Computed values

With r2SCAN+rVV10, we obtain for TlUOBr₄ (C2/m, no. 12) a largest atomic moment of 0.94 μB, a magnetisation of 0.00 T and a lead of parallel spins over the best other order of -8 meV per magnetic atom.
With r2SCAN+U, we obtain for BeMn₃O₄ (beryllium manganese oxide) (I4̄2m, no. 121) a density of 4.39 g/cm³ and an energy above competing phases of 58 meV/atom.
Calculations on K4MgAs2 (P-4m2) with PBE yield a formation energy of -0.20 eV per atom.
With r2SCAN, we obtain for LuCdB (lutetium cadmium boride) (P3̄m1, no. 164) a density of 9.53 g/cm³, an energy above competing phases of 109 meV/atom, a cohesive energy of 4.28 eV/atom and a states at Fermi level of 0.56 per eV per atom.
With PBE, we obtain for K₂LiNiH₆ (potassium lithium nickel hydride) (Fm3̄m, no. 225) a formation energy of -0.17 eV per atom.
Calculations on CeMg2Si2-type BaPd₂As₂ with r2SCAN yield a density of 7.45 g/cm³, a cohesive energy of 4.05 eV/atom and a states at Fermi level of 0.25 per eV per atom.
Calculations on CaC2 (P3121) with r2SCAN yield an energy above competing phases of 103 meV/atom.
In experiments on YNiAl4 (Cmcm), the formation enthalpy is -327 kJ/mol (high-temperature direct synthesis calorimetry). Calculations on intermetallic YNiAl₄ (Cmcm, no. 63) with PBE yield a formation energy of -0.56 eV per atom.
With PBE0, we obtain for KTeF5 (I4mm) a theoretical band gap of 7.75 eV.
Experiment gives Y(OH)3 (P63/m) a density of 3.81 g/cm³ (hexagonal). With r2SCAN+rVV10, we obtain for hexagonal Y(OH)₃ a density of 3.91 g/cm³, an energy above competing phases of -28 meV/atom and a cohesive energy of 4.99 eV/atom.
With r2SCAN, we obtain for Ni₂Os(CN)₆ (P3̄1m, no. 162) a largest atomic moment of 1.61 μB, a magnetisation of 0.00 T and a lead of parallel spins over the best other order of -11 meV per magnetic atom.
Calculations on Na3Mg(CO3)(PO4) (P21/m) with PBE0 yield a theoretical band gap of 7.21 eV.
With r2SCAN+D4, we obtain for Hg₃AsSe₄I (P6₃mc, no. 186) a theoretical least direct gap of 1.61 eV.
Calculations on Na₂Mn₂Si₂O₇ (C2, no. 5) with PBEsol yield a magnetic moment of 0.00 μB per atom.
With r2SCAN+U, we obtain for K₃CrF₆ (potassium chromium fluoride) (R3̄, no. 148) a density of 2.89 g/cm³ and an energy above competing phases of -40 meV/atom.
With HSEsol, we obtain for AgZnSi₃P₅ (P1, no. 1) a magnetic moment of 0.00 μB per atom.
With LDA, we obtain for intermetallic BaZnAl (P6̄m2, no. 187) a theoretical band gap of 0.00 eV.
With r2SCAN, we obtain for intermetallic Li₂PmZn₄ (I4/mmm, no. 139) a formation energy of -0.31 eV per atom.
With PBE, we obtain for ScIr₃B₂ (scandium iridium boride) (P6/mmm, no. 191) a density of 13.15 g/cm³, a cohesive energy of 6.82 eV/atom and a states at Fermi level of 0.24 per eV per atom.
Experiment gives SnHPO4 (P21/c) a volume of 12.88 Å³/atom (diffraction). Calculations on SnHPO₄ (P2₁/c, no. 14) with r2SCAN+rVV10 yield a volume of 12.6 Å³ per atom.
With r2SCAN+rVV10, we obtain for CsTaI6 (P-31c) a volume of 49.3 Å³ per atom.
Calculations on Cd₂AuScTe₄ (cadmium gold scandium telluride) (P3̄m1, no. 164) with r2SCAN yield a density of 5.85 g/cm³ and a cohesive energy of 3.02 eV/atom.
With HSEsol, we obtain for RbInSnCl₆ (rubidium indium tin chloride) (Pna2₁, no. 33) a magnetic moment of 0.00 μB per atom.
With PBE force theorem, Monte Carlo, we obtain for Ti₇Fe₉Si₂ (titanium iron silicide) (R3̄m, no. 166) (transition: Curie) a Curie temperature by the force theorem of 708 K.
With r2SCAN+U+rVV10, we obtain for MoBrCl₃ (P1̄, no. 2) a formation energy of -0.92 eV per atom.
With HSEsol, we obtain for LiCuO₂ (lithium copper oxide) (C2/m, no. 12) a theoretical least direct gap of 2.86 eV, a density of 4.72 g/cm³ and an energy above competing phases of 20 meV/atom.
With r2SCAN+U, we obtain for MnFeRe₂O₈ (manganese iron rhenium oxide) (P1̄, no. 2) a theoretical least direct gap of 0.57 eV.
With r2SCAN+D3, we obtain for Nb₃SI₇ (P3m1, no. 156) a density of 5.87 g/cm³ and an energy above competing phases of -34 meV/atom.
With r2SCAN, we obtain for LiFe₆PdN₂ (lithium iron palladium nitride) (Cmme, no. 67) a largest atomic moment of 3.05 μB, a magnetisation of 1.76 T, a size of the spin polarisation at Fermi level of 62 % and a lead of parallel spins over the best other order of 21 meV per magnetic atom.
Calculations on CsBiTa2O7 (Amm2) with DD-r2SCANH with spin-orbit coupling yield a theoretical band gap of 5.51 eV.
With r2SCAN+rVV10, we obtain for K₂CuF₄ (potassium copper fluoride) (Cmce, no. 64) a formation energy of -2.59 eV per atom.
Calculations on Na₃Fe₂N₄ (sodium iron nitride) (Pnma, no. 62) with r2SCAN yield a theoretical band gap of 0.00 eV.